Calculated properties

| crystal | space group | system | method | remark | result | experimental value |
|---|---|---|---|---|---|---|
| monoclinic ordered Mg0.5Zn0.5O | No. 12 | +2% uniaxial strain along [010] | rev-vdW-DF2 | - | theoretical E_g (direct) 1.843 eV | Mg0.5Zn0.5O (alloy, P63mc): band gap 4.5 eV (film) |
| orthorhombic ScTi3C4 | No. 65 | - | revPBE | - | theoretical bandgap 0.00 eV | - |
| B2 CoFe | - | at 6 GPa | DFT (PBEsol) | - | average volume per atom 10.8 Å3/atom | CoFe (Pm-3m) at ambient pressure: volume 11.66 Å³/atom (diffraction) |
| rhombohedral BAlNP | No. 160 | +2% biaxial strain in the (0001) plane | DFT (PBEsol) | without LO-TO splitting | maximum zone-center phonon frequency (no LO-TO splitting) 846 cm-1 | - |
| orthorhombic Ti2TaVSi4 | No. 25 | +0.5% biaxial strain in the (001) plane | vdW-DF-cx | - | electronic DOS in a window of about ±0.2 eV centered on the Fermi energy 0.512 states/eV per atom | - |
| trigonal BeZnSe2 | No. 156 | +1.5% shear strain between [0001] and [11-20] | DFT (PBE) | without LO-TO splitting | maximum zone-center phonon frequency (no LO-TO splitting) 492 cm-1 | - |
| tetragonal Fe6PtCo | No. 123 | -1.5% biaxial strain in the (110) plane | DFT (PBE) | - | theoretical bandgap 0.00 eV | - |
| trigonal Sn2CdSeTe2 | No. 156 | - | DFT (PBE) | - | lowest ω_opt(Γ) (< 0 if imaginary) 13.33 cm-1 | - |